{"formula": "YGd3O6", "sg": "R-3", "xc": "DFT (r2SCAN)", "formation enthalpy [eV atom⁻¹]": -3.75}
{"formula": "double perovskite ScBa2SbO6", "xc": "AFQMC on the volume (with the RPA's size correction)", "B_AFQMC [GPa]": 157.2, "V_AFQMC [Å^3/atom]": 13.77, "AFQMC volume correction [%]": -0.9}
{"formula": "SnPbTe2", "sg": "P4/mmm", "case": "ion: Pb, by: vacancy, directions: 1", "xc": "a search for hops corrected in HSE06 (with a learned potential, which alone relaxed some or all structures)", "HSE06 hybrid-functional diffusion barrier of lead vacancies along the easiest route [eV]": 1.25}
{"formula": "NiCuGe2O6", "sg": "P-1", "xc": "DFT (r2SCAN)", "B0 [GPa]": 115}
{"formula": "Mn3FeSi4", "sg": "R3", "xc": "DFT (r2SCAN)", "calculated band gap [eV]": 0.00}
{"formula": "Cr3MnAl2", "sg": "P4mm", "xc": "DFT (r2SCAN)", "net magnetic moment μ [μ_B/atom]": 0.11}
{"formula": "CuBaB2O5", "sg": "C2", "xc": "a test of r2SCAN+U's magnetic order (no splitting calculated)", "remark": "not an altermagnet", "average altermagnetic splitting ⟨ΔE⟩ from HSE06 [eV]": 0.000}
{"formula": "BaGe2O5", "sg": "Cmce", "xc": "r2SCAN+rVV10", "density [g/cm3]": 6.22, "formation energy with respect to competing phases [meV per atom]": -2, "E_coh [eV atom⁻¹]": 5.39}
{"formula": "wurtzite GaAs", "sg": "P63mc", "xc": "r2SCAN+rVV10", "formation enthalpy [eV atom⁻¹]": -0.43, "experiment": "GaAs (F-43m): formation enthalpy = -71 kJ/mol (298 K)"}
{"formula": "Rh5Sr2B4", "sg": "Fmmm", "xc": "the RPA on the volume (on r2SCAN's orbitals)", "equilibrium volume V0 within the random phase approximation (RPA) [Å^3/atom]": 14.19, "experiment": "volume = 14.64 Å³/atom (diffraction)"}
{"formula": "Al5Co2Ta", "sg": "I4/mmm", "case": "(101) facet, non-spin-polarized", "xc": "DFT (r2SCAN)", "workfunction [eV]": 4.56}
{"formula": "C17H17O2N", "sg": "P-1", "xc": "G0W0 with the Bethe-Salpeter equation (from r2SCAN)", "remark": "estimated for the indirect exciton, with the direct one at 3.97 eV", "calculated optical energy gap from BSE on top of G0W0 [eV]": 3.75}
{"formula": "AgSrP", "sg": "P63/mmc", "xc": "AFQMC on cohesion (with the RPA's size correction)", "AFQMC cohesive energy [eV atom⁻¹]": 3.44, "correlation share of E_coh [%]": 50}
{"formula": "Hf3GaC2", "sg": "P63/mmc", "xc": "DFT (r2SCAN)", "critical shear strain γc at peak stress [%]": 10, "(001)[100] ideal shear strength [GPa]": 8.88}
{"formula": "Zr2Se3", "sg": "C2/m", "xc": "r2SCAN+rVV10", "B0 [GPa]": 75}
{"formula": "Al4Mn3Si2", "sg": "C2", "xc": "DFT (r2SCAN)", "cell volume per atom [Å^3/atom]": 12.9}
{"formula": "benitoite-type BaSi4O9", "xc": "r2SCAN+rVV10", "shear modulus [GPa]": 82, "Young's modulus [GPa]": 208}
{"formula": "CdHg2Te2Se", "sg": "Cmc21", "xc": "hybrid DFT (HSE06)", "calculated direct band gap [eV]": 0.42, "calculated band gap in the presence of spin-orbit coupling [eV]": 0.19}
{"formula": "CaIn2P2", "sg": "P63/mmc", "xc": "an optimally tuned hybrid (PBE-based)", "tuned fraction of short-range exact exchange [%]": 19.8, "Wannier spread Ω of the orbital used for tuning [Å²]": 3.44}
{"formula": "LaPd2Al2", "sg": "P4/nmm", "case": "(111) surface", "xc": "DFT (r2SCAN)", "workfunction [eV]": 3.66}
{"formula": "ordered Cd0.25Zn0.75S", "sg": "P-43m", "xc": "hybrid DFT (HSE06)", "cell volume per atom [Å^3/atom]": 21.3}
{"formula": "MgY2O", "sg": "R-3m", "xc": "DFT (r2SCAN)", "formation enthalpy [eV atom⁻¹]": -1.49}
{"formula": "ordered MgGe0.5Si0.5N2", "sg": "I-42m", "xc": "DFT (r2SCAN)", "shear modulus [GPa]": 96, "Young's modulus [GPa]": 246}
{"formula": "β-NaFeO2-type SnMgN2", "xc": "DFT (r2SCAN)", "B0 [GPa]": 133}